DFT results

compound	space group	system	theory	volume per atom [A^3/atom]	measured
magnesium molybdenum nitride MgMoN2	P6_3/mmc, No. 194	+3% equibiaxial strain in (10-10)	PET-OMAD-S (machine-learned potential)	10	unstrained MgMoN2 (P63/mmc): volume 9.68 Å³/atom (298 K, diffraction)
Pt4Ag intermetallic	C2/m, No. 12	-	GGA-PBEsol	15	-
Pd3Cu	Pm-3m	-	r2SCAN meta-GGA	14	-
gallium aluminum arsenide Ga3AlAs4	P-4m2, No. 115	-	PET-OMat-S (machine-learned potential)	24	-
AlHf2N MAX phase	P6_3/mmc, No. 194	-	r²SCAN+rVV10	16	-
CaO2	Cmcm	-	MACE-MPA-0+D3(BJ) (machine-learned potential)	14	-
molybdic anhydride	P6_3, No. 173	-	r²SCAN+SOC	12	MoO3 (Pnma): volume 12.68 Å³/atom (diffraction)
LaYPdZn	F-43m	-	HSE06 hybrid DFT	24	-
Al2In3AsN2P2	Cm, No. 8	-	r2SCAN meta-GGA	19	-
Ta3Ti2	I4/mmm	-	r2SCAN meta-GGA	18	-
molybdenum mononitride	P6_3/mmc, No. 194	uniaxially strained by +0.5% along [0001]	rev-vdW-DF2	10	unstrained MoN (P63mc): volume 10.01 Å³/atom (diffraction)
Ga3AlPSb3	Cm	-2% biaxial strain in the (010) plane	r2SCAN meta-GGA	26	-